At the r2SCAN+rVV10 level, AlSbSe3 (space group #36) shows a density of 4.65 g/cm3, an E_compound − E_competing phases of 32 meV/atom and an atomisation energy per atom of 3.54 eV per atom.
According to the study of a defect (r2SCAN, against HSE06's band edges), a Sn-for-P substitution (Sn_P) in ZnCdSi2P4 (space group #82) has a ΔE_f of the defect at midgap under optimal growth conditions for its formation of 1.76 eV.
At the a hydrogen-like model (on r2SCAN's band mass) level, P on S's site in Ru2SeS3 (space group P21) (remark: a hydrogen-like estimate) shows an acceptor level position above E_v of 0.08 eV and an energy separation between the deepest defect level and the nearest band edge of 0.08 eV.
According to DFT (r2SCAN), Pt2FeTa (space group #139) has an E_form of the lowest-energy stoichiometric antisite pair of 0.78 eV.
At the DFT (r2SCAN) level, the (112) Ga2Zn2Tb surface (space group #139) shows a surface energy of 1.2 J m⁻².
According to r2SCAN+rVV10, Bi2Pt (space group #157) has a mean atomic volume of 26 Å³ per atom. Experimentally, Bi2Pt (Pa-3) has a volume of 25.08 Å³/atom (diffraction).
At the r2SCAN+rVV10 level, Ag(C4H6N2S)(NO3) (space group #4) shows a mean atomic volume of 11 Å³ per atom.
According to DFT (r2SCAN), interstitial F (F_i) in B2 ZnRh has an interstitial fluorine binding energy of -0.84 eV, an excess volume of the cell with one added F atom over the pristine cell of 15.2 Å^3 and a M_tot(host cell + one F atom) − M_tot(host cell) of 0.00 μB.
According to DFT (r2SCAN), PbSb2O6-type CaSb2O6 (space group P-31m) has an electronic part of the relative permittivity at the r²SCAN level of 3.36.
According to DFT (r2SCAN), defect chalcopyrite Ga2HgS4 has a K_0 of 44 GPa. In the lab, it shows a bulk modulus of 48.1 GPa (defect chalcopyrite, powder, high-pressure experiment).
At the the study of a defect (r2SCAN+rVV10, against HSE06's band edges) level, interstitial Mg (Mg_i) in Ag2GeSe2S (space group #36) shows a ΔE_f of the defect at midgap under optimal growth conditions for its formation of 1.77 eV and a ΔE_f of the interstitial (E_F at mid-gap, μ of the pure element) of -1.20 eV.
According to DFT (r2SCAN), a neutral Te vacancy in LiBiGe3Te5 (space group Cm) (Te-rich) has a formation energy of 1.7 eV.
According to DFT (r2SCAN), C40 TaSi2 (spin polarisation off) has a ΔE_f of -0.5 eV per atom. Experimentally, TaSi2 (P6222) has a formation enthalpy of -116 kJ/mol (298.15 K).
At the DFT (r2SCAN) level, Gd8BiAl7O24 (space group P-1) shows a K_0 of 191 GPa.
At the r2SCAN0 level, FeSi15C8N32 (space group #1) shows a density of 2.34 g/cm3 and an E_compound − E_competing phases of 145 meV/atom.
At the DFT (r2SCAN) level, the (10-12) MgBaO2 surface (space group #152) shows a valence band maximum below the vacuum level of 3.5 eV.